First-principles data

ZrTiSr<sub>2</sub>O<sub>6</sub> in P4/mmm was studied in LDA, where its cell volume per atom equals 12.7 Å^3/atom.
Within r2SCAN, Pb<sub>4</sub>GeSn<sub>3</sub> in Cm is found to have a cell volume per atom of 36.9 Å^3/atom.
zinc-blende GaBi in F-43m (-0.8% uniaxial strain along [001]) was studied in PBEsol+D3(BJ), where its cell volume per atom equals 30.4 Å^3/atom.
Within PBE, HfZr2N3 in P-3m1 (+1.5% uniaxial strain along [0001]) is found to have a cell volume per atom of 12.1 Å^3/atom.
Within GFN1-xTB (tight binding), Ti<sub>3</sub>HfO<sub>8</sub> in C2/m (uniaxial strain ∥ [001]: -1.5%) is found to have a cell volume per atom of 9.6 Å^3/atom.
rock-salt TaC in Fm-3m was studied in RPBE, where its cell volume per atom equals 11.3 Å^3/atom. When it is measured, the volume is 11.04 Å³/atom (diffraction).
Within PBEsol, BiCa<sub>4</sub>As in I4mm is found to have a cell volume per atom of 29.3 Å^3/atom.
Within MACE-MPA-0 (machine-learned potential), AuCuSn2 in P-6m2 (-1.6% biaxial strain in the (0001) plane) is found to have a cell volume per atom of 21.2 Å^3/atom.
rock-salt ScN in Fm-3m was studied in PBE, where its cell volume per atom equals 11.5 Å^3/atom. In experiments on it, the volume is 11.46 Å³/atom (diffraction).
Sr4ZrTi3O12 in Pmmm (-0.5% biaxial strain in the (010) plane) was studied in PET-MAD-S 1.6 (machine-learned potential), where its cell volume per atom equals 12.4 Å^3/atom.
Within r2SCAN, In<sub>4</sub>Ag in I4/mmm is found to have a cell volume per atom of 23.9 Å^3/atom.
Within PBEsol, InAg in Cmmm is found to have a cell volume per atom of 20.0 Å^3/atom.